First-principles data

Q: What does HSE06 give for ε-dititanium nitride in P42/mnm, tetragonal?
A: The formation energy per atom is -1.43 eV atom⁻¹.
As measured, it has a formation enthalpy of -397.4 kJ/mol, or -1.373 eV/atom (handbook value quoted as experimental).

Task: estimate the BEEF-vdW result for ordered Hf0.5Zr0.5MoO5 in P-1, triclinic (remark: doubtful: it includes the strain energy of another functional's geometry).
Answer: formation energy per atom -2.63 eV atom⁻¹

Q: What does r2SCAN+D3(BJ) give for WMoSe4 in P-6m2 (P-6m2 order with 50% unlike pairs)?
A: The formation energy per atom is -0.68 eV atom⁻¹.

Q: What does HSE06 give for Si6C5Sn in P3m1, trigonal (remark: doubtful: it includes the strain energy of another functional's geometry)?
A: The formation energy per atom is 0.53 eV atom⁻¹.